DFT results

With HSE06, we obtain for ordered Mg$_{0.75}$Zn$_{0.25}$O in P4/mmm a volume of 9.4 Å³ per atom.
Calculations on ordered Hf$_{0.25}$Ti$_{0.75}$C in R$\bar{3}$m with r2SCAN yield a density of 7.15 g/cm³, an energy above competing phases of 38 meV/atom, a cohesive energy of 7.33 eV/atom and a states at Fermi level of 0.13 per eV per atom.
Calculations on C$_3$Sc$_3$Zr in I4$_1$32 with PBEsol yield a density of 4.25 g/cm³, an energy above competing phases of 36 meV/atom and a states at Fermi level of 0.30 per eV per atom.
With r2SCAN, we obtain for AlCsGeO$_4$ in Pna2$_1$ a volume of 17.4 Å³ per atom.
Calculations on defect chalcopyrite HgIn$_2$Te$_4$ in I$\bar{4}$ with r²SCAN+rVV10 yield a volume of 35.1 Å³ per atom. Experiment gives HgIn2Te4 (I-4) a volume of 33.81 Å³/atom (diffraction).
Calculations on Ni$_2$SY$_2$ in R$\bar{3}$m with PBEsol yield a density of 5.84 g/cm³, an energy above competing phases of 47 meV/atom and a states at Fermi level of 0.76 per eV per atom.
With r²SCAN+U+rVV10, we obtain for Cu2Si4O9 in P21/c a shear modulus of 27 GPa and a Young's modulus of 60 GPa.
Calculations on ordered AgAlSe$_{0.5}$S$_{1.5}$ in C2 with r²SCAN+rVV10 yield a density of 4.25 g/cm³, an energy above competing phases of 3 meV/atom and a cohesive energy of 4.07 eV/atom.